Computed values

Compound; Space group; System; expt.; Method; Remark; Cell volume per atom [Å^3/atom]
sinoite (disilicon dinitride oxide); -; -2% biaxial strain in the (001) plane; unstrained Si2N2O (Cmc21): volume 11.81 Å³/atom (diffraction); DFT-LDA; -; 11
tetragonal Al2CoNi; P4/mmm; at 4 GPa; -; MACE-MPA-0 (machine-learned potential); -; 12
monoclinic Br5ClTl6; C2/m; -; -; SevenNet-l3i5 (machine-learned potential); -; 33
27R-carborundum; R3m; -; volume 10.34 Å³/atom (27-layer polytype, diffraction); MACE-MPA-0 (machine-learned potential); -; 11
monoclinic ordered GaP0.5As0.5; Pm; -; -; GFN1-xTB (tight binding); -; 23
orthorhombic C3Si2Sn3; Amm2; at 9 GPa; -; DFT (PBE); -; 17
monoclinic tungsten(IV) sulfide (WS2); P21/c; -; WS2 (R3m): volume 17.74 Å³/atom (diffraction); MACE-MPA-0 (machine-learned potential); -; 17
hexagonal BaIr6ScSi4; P6/mmm; at 3 GPa; -; PET-OMat-S (machine-learned potential); -; 17
hexagonal Al2CuInO4; P-6m2; -; -; MACE-MPA-0 (machine-learned potential); -; 11
tetragonal ordered Ga0.5Al0.5P; P-4m2; +1% biaxial strain in the (001) plane; -; DFT (PBE); -; 21
cubic tungsten(VI) sulfide (WS3); Pm-3m; -; -; DFT (PBEsol); -; 25
orthorhombic cesium tetrahydroaluminate; -; -; -; PET-MAD-S 1.6 (machine-learned potential); -; 20
δ′-niobium(III) nitride; -; -; volume 10.55 Å³/atom (diffraction); PET-OMat-S (machine-learned potential); -; 11
hexagonal CdGeIn2O6; P-6m2; at 5 GPa; -; MACE-MPA-0 (machine-learned potential); -; 13
HInO2; Pa-3; -; HInO2 (Pmn21): volume 9.80 Å³/atom (diffraction); WC; -; 9
monoclinic Co3Ir4Ru; P2; -; -; DFT (PBE); doubtful; 13